DFT results

Q: What does GGA-PBEsol give for isoferroplatinum (FePt3) (remark: not the ground state)?
A: The magnetic moment is 1.08 Bohr magnetons per atom.
In experiments on Fe0.25Pt0.75 (alloy, Fm-3m), the saturation moment per atom is 0.94 μB (4.2 K, magnetization).

Task: estimate the GGA-PBEsol result for BiVCl6 in R-3, No. 148 (+1% axial strain in the [0001] direction).
Answer: magnetic moment 0.25 Bohr magnetons per atom

Task: estimate the r²SCAN result for GdOH in R-3m (on the lattice of AcOH).
Answer: magnetic moment 2.33 Bohr magnetons per atom

Task: estimate the PBEsol+SOC result for Ba2MnO3 in P-3m1, No. 164 (at 8 gigapascals).
Answer: magnetic moment 0.83 Bohr magnetons per atom

Q: What does r²SCAN give for CsVAs2O7 in C2, No. 5 (biaxially strained by +4.5% in the (010) plane)?
A: The magnetic moment is 0.18 Bohr magnetons per atom.

Q: What does GAM give for Ru6CoIr in Pm-3?
A: The magnetic moment is 0.16 Bohr magnetons per atom.

Q: What does DFT-LDA give for BaScIrO6 in P312, No. 149?
A: The magnetic moment is 0.19 Bohr magnetons per atom.

Task: estimate the HSE result for MgMnF6 in P312, No. 149.
Answer: magnetic moment 0.38 Bohr magnetons per atom

Task: estimate the r²SCAN result for CoCu11 in C2/m, No. 12 (biaxially strained by +3% in the (010) plane).
Answer: magnetic moment 0.16 Bohr magnetons per atom

Q: What does r²SCAN give for C6H18Cr2N12 in R-3, No. 148 (+1.6% axial strain in the [1-100] direction)?
A: The magnetic moment is 0.16 Bohr magnetons per atom.

Q: What does r²SCAN give for RbCuMnTe2 in I-4m2, No. 119 (+1.2% axial strain in the [001] direction)?
A: The magnetic moment is 1.00 Bohr magnetons per atom.

Task: estimate the r²SCAN result for LaMn2In2B in P4/mmm, No. 123.
Answer: magnetic moment 0.92 Bohr magnetons per atom

Q: What does GGA-PBEsol give for Ba2MgRhO6 in Fm-3m (remark: not the ground state)?
A: The magnetic moment is 0.25 Bohr magnetons per atom.

Q: What does MS-PBEl give for ZrCo7 in P-6m2, No. 187?
A: The magnetic moment is 1.16 Bohr magnetons per atom.

Task: estimate the r2SCAN+rVV10 result for L12 Fe3Ga.
Answer: magnetic moment 1.80 Bohr magnetons per atom

Task: estimate the DFT-LDA result for MgTaCo4Ga2 in P4/mmm, No. 123.
Answer: magnetic moment 0.09 Bohr magnetons per atom